Computed values

r2SCAN predicts that MnAgS2 (#194) has a V/N of 20.1 Å³/atom.
r2SCAN gives Al3CuZr2 (#191) a V/N of 17.4 Å³/atom.
r2SCAN gives ordered Ta0.5Nb0.5B (#38) a V/N of 11.3 Å³/atom.
r2SCAN gives Al3RhCa2 (#166) a V/N of 19.6 Å³/atom.
r2SCAN+rVV10 predicts that C6H8AgN3O2 (#4) has a V/N of 9.1 Å³/atom. Experiment gives it a volume of 9.62 Å³/atom (296 K, diffraction).
r2SCAN predicts that Au2IrSc8 (#12) has a V/N of 21.1 Å³/atom.
r2SCAN predicts that YbPS4 (#142) has a V/N of 22.8 Å³/atom. Measurements on it find a volume of 22.49 Å³/atom (diffraction).
r2SCAN gives Ca6Ag5Au (Cmmm) a V/N of 24.7 Å³/atom.
r2SCAN+rVV10 predicts that Co2RuTa4Se12 (C2/m) has a V/N of 21.2 Å³/atom.
r2SCAN+rVV10 gives U2Tl2Se5 (#64) a V/N of 27.8 Å³/atom.
r2SCAN+rVV10 predicts that C22H32N2O5 (P1) has a V/N of 8.6 Å³/atom.
r2SCAN predicts that In11Ir6La5 (#65) has a V/N of 23.2 Å³/atom.
r2SCAN predicts that La2TlIO8 (#12) has a V/N of 15.2 Å³/atom.
r2SCAN gives BiBaF7 (#205) a V/N of 14.1 Å³/atom.
r2SCAN gives RhRuCa2Si2 (#115) a V/N of 19.8 Å³/atom.
r2SCAN gives BaPd4Ge (C2/m) a V/N of 19.9 Å³/atom.
r2SCAN+rVV10 predicts that Bi3Mg7N2 (#65) has a V/N of 19.4 Å³/atom.
r2SCAN+U+rVV10 gives MoAgCaCl6 (#163) a V/N of 24.6 Å³/atom.
r2SCAN gives Pt8Ni4Y (#139) a V/N of 14.9 Å³/atom.
r2SCAN+rVV10 gives BiLa6As2Te3 (#12) a V/N of 32.7 Å³/atom.
r2SCAN gives Al4CeC4 (#87) a V/N of 12.3 Å³/atom.
r2SCAN+rVV10 predicts that C6H15Cl2N (#2) has a V/N of 9.1 Å³/atom.
r2SCAN+rVV10 predicts that SnMnCuTe3 (#11) has a V/N of 26.6 Å³/atom.
r2SCAN+rVV10 gives BaTl3Rb3I8 (#166) a V/N of 48.3 Å³/atom.
r2SCAN+rVV10 predicts that NpY3Li4Te8 (#166) has a V/N of 28.8 Å³/atom.
r2SCAN gives Ni13Dy4C4 (#65) a V/N of 12.6 Å³/atom.
r2SCAN gives InPd6Mn (#107) a V/N of 15.4 Å³/atom.
r2SCAN gives Al5Pd3Ba (#63) a V/N of 19.4 Å³/atom.
r2SCAN+U+rVV10 predicts that HgCuTl2Br6 (#12) has a V/N of 30.6 Å³/atom.
r2SCAN+rVV10 predicts that Cs2Ca2BiAs (P4mm) has a V/N of 40.2 Å³/atom.
r2SCAN predicts that Ir4TiCa2Si3 (#115) has a V/N of 17.2 Å³/atom.
r2SCAN gives VAuGa2 (P4/mmm) a V/N of 15.4 Å³/atom.